Computed values

CsRbSnI6 (space group F-43m)
functional: LDA
bulk modulus K: 24 GPa

monoclinic Sn₂S₃Se (space group C2/m), nanosheet, 2L
functional: PBE+D3(BJ)
electron affinity (EA): 5.1 eV

monoclinic In₄AlGa₃P₆As₂ (space group Pm)
functional: MACE-MPA-0+D3(BJ) (machine-learned potential)
volume: 24 Å3/atom

SnGe7 (space group R3m), Bi substituting for Sn, 1 in 4
functional: PET-OMat-S (machine-learned potential)
substitution energy E_sub: 0.6 eV

Si2GeC (space group P-4m2)
functional: PET-OMat-S (machine-learned potential)
Voigt–Reuss–Hill shear modulus: 51.84 GPa
Young's modulus (Voigt–Reuss–Hill average): 135.0 GPa
isotropic Poisson ratio (VRH): 0.302
speed of sound (longitudinal, polycrystalline): 6.928 km/s
aggregate shear-wave velocity VS: 3.689 km/s
θD from the mean sound velocity: 493.8 K

hexagonal WS₂ (tungsten disulfide) (space group P6₃/mmc), nanosheet, 2L
functional: HSEsol
calculated VBM–CBM gap: 1.9 eV
experiment: WS2 (2H monolayer, P63/mmc): optical gap = 2.02 eV (monolayer, film, 80 K, photoluminescence)

defect chalcopyrite zinc gallium selenide
functional: PBEsol
volume: 24 Å3/atom

GaSi5N8 (space group P-1), far pair
functional: PET-OMat-S (machine-learned potential)
defect–defect interaction energy (negative if attractive): 0.504 eV

rhombohedral TiNbC₂ (space group R3̄m), substitutional Mo on the Ti site (Mo_Ti), 1 out of 7
functional: r2SCAN
substitution energy E_sub: 2.2 eV

orthorhombic LiHS (lithium hydrosulfide) (space group Pmc2₁), substitutional Sb on the S site (Sb_S) (site 1 of 2), 1 out of 8
functional: LAK
calculated max. energy gap near EF: 1.641 eV
calculated energy separation between the highest filled and lowest empty states: 0.991 eV

Zn3S2Se (space group R3), Cu substituting for Zn (site 4 of 4), 1 in 12
functional: PBEsol
lattice parameter along the a axis: 6.620 Å
unit-cell edge length c: 19.00 Å
average of the 4 shortest interatomic distances from the doping site: 2.290 Å
ΔV_atom/V_atom: -1.215 %

Al4C3 (space group C2/m), Ge substituting for Al (site 1 of 2), under +1.2% of biaxial strain in the (11-20) plane, 1 in 16
functional: PBE
substitution energy E_sub: 2.3 eV

orthorhombic HfZr₂TiN₄ (space group Pmm2)
functional: r2SCAN
lattice parameter along the a axis: 3.121 Å
lattice parameter b: 5.395 Å
unit-cell edge length c: 5.398 Å

NiAs-type PtSn, (112̄0)-oriented surface, slab thickness = 4.1 Å
functional: revPBE
remark: doubtful: it includes the strain energy of another functional's geometry
surface energy γ: 0.7 J/m²

2H-silver, neutral B interstitial (Bᵢ), biaxially strained by -0.75% in the (0001) plane, cell of 36 atoms
functional: PBE
displacement d_max of the most displaced host atom: 0.112 Å

Li2TiF6 (space group P42/mnm), (001) surface, 18.1 Å film
functional: PBEsol
electron affinity (EA): 3.7 eV

rock-salt InSb (space group Fm-3m)
functional: RPBE
remark: doubtful
DOS near EF (about ±0.4 eV): 0.566 states/eV per atom

rhombohedral Ta₂WCo₉ (space group R3̄m), (0001)-oriented surface, slab thickness = 18.4 Å
functional: MACE-MPA-0 (machine-learned potential)
surface energy γ: 2.6 J/m²

monoclinic Ru₂GeSi (space group P2₁)
functional: PBEsol
calculated VBM–CBM gap: 0.1 eV
experiment: RuSi0.5Ge0.5 (alloy, P213): band gap = 0.2 eV (electrical transport)

rutile VO2 (space group P42/mnm), (100) surface, 9.1 Å film
functional: PBEsol
remark: doubtful
DOS near EF (about ±0.2 eV): 0.678 states/eV per atom

ZrCuInBi (space group P4/nmm)
functional: PET-OMat-S (machine-learned potential)
elastic constant C44: 19.59 GPa
isotropic Poisson ratio (VRH): 0.354
speed of sound (longitudinal, polycrystalline): 3.644 km/s
aggregate shear-wave velocity VS: 1.732 km/s
θD from the mean sound velocity: 209.3 K

PtPdGeSi (space group P21/m)
functional: PET-MAD-S 1.6 (machine-learned potential)
lowest optical phonon frequency at Γ (imaginary shown as negative): 62.21 cm^-1

trigonal GaAlP₂ (space group P3m1), (112̄0)-oriented surface, slab thickness = 5.8 Å
functional: PBE
average nearest-neighbor distance: 2.348 Å
slab thickness between the outermost nuclei: 4.254 Å
minimum nearest-neighbour distance: 2.318 Å

monoclinic VSn₂PtS₈ (space group P2)
functional: vdW-DF2
net magnetization: 0.1 μ_B/atom

rhombohedral MgCd₃S₂Te₂ (space group R3m), (112̄0)-oriented surface, slab thickness = 4.3 Å
functional: r2SCAN
E_vac − E_VBM: 6.0 eV

tetragonal Pd₁₆SbPI₂ (space group I4̄)
functional: LDA
remark: doubtful: it includes the strain energy of another functional's geometry
energy relative to the composition-weighted average of Pd₈PI and Pd₈SbI in their P4̄ forms: 7.271 meV per atom

cubic Cd₄Se₃S (space group Pm3̄m)
functional: MACE-MPA-0 (machine-learned potential)
θD from the mean sound velocity: 241.4 K

orthorhombic LiC (space group Immm), neutral Li vacancy (V_Li), biaxially strained by -1% in the (001) plane, cell of 64 atoms
functional: PW91
remark: doubtful: the run may have ended in a false, metastable or unconverged electronic or spin state
total spin moment per cell: 0.299 Bohr magnetons
maximum local spin moment: 0.044 Bohr magnetons

tetragonal ZrTi₂N₃ (space group I4/mmm)
functional: PBE
DOS near EF (about ±0.4 eV): 0.415 states/eV per atom

PbSn4Se5 (space group I4/mmm), (110) surface, 6.0 Å film
functional: r2SCAN
surface energy γ: 0.1 J/m²

cubic HgTe (mercury telluride) (space group F4̄3m), (110)-oriented surface, slab thickness = 9.2 Å
functional: PW91
electron affinity (EA): 4.2 eV
experiment: HgTe (F-43m): electron affinity = 5.5 eV

diamond cubic silicon, (001)-oriented surface, H-passivated thin film, t = 16.3 Å
functional: HSE06@PBE
E_vac − E_VBM: 5.2 eV